First-principles data

compound; space group; system; theory; mean atomic volume [Å³ per atom]; experimental value
CuPt-ordered In2PAs; R3m; -2% biaxial strain in the (0001) plane; DFT (PBEsol); 25.9; -
Ag2CuSn; P3m1; 2 GPa; MACE-MPA-0 (machine-learned potential); 18.4; -
Nb2O5 (niobium(V) oxide); Pmm2; -; DFT (PBE); 12.8; Nb2O5 (C2/c): volume = 11.91 Å³/atom (diffraction)
A15 Mo3Pt; Pm-3n; -; PET-MAD-S 1.6 (machine-learned potential); 15.5; volume = 15.50 Å³/atom (diffraction)
WMoS4; P-6m2; -; rev-vdW-DF2; 17.9; -
K2V9O19; C2/m; -; PBE+U; 12.2; -
HfN; P63/mmc; -; DFT (PBEsol); 11.3; HfN (Fm-3m): volume = 11.53 Å³/atom (diffraction)
W7Mo; C2/m; -; EAM (force field); 15.9; -
Si5C; I-4m2; uniaxial strain ∥ [001]: +1%; PET-MAD-S 1.6 (machine-learned potential); 16.4; -
Zn2GaSc3O8; R-3m; -; MACE-MPA-0 (machine-learned potential); 11.9; -
PdCd; P-6m2; -; CHGNet 0.3.0 (machine-learned potential); 17.9; PdCd (P4/mmm): volume = 16.64 Å³/atom (diffraction)
LiBiO2; R-3m; -; WC; 13.5; LiBiO2 (Ibam): volume = 14.51 Å³/atom (diffraction)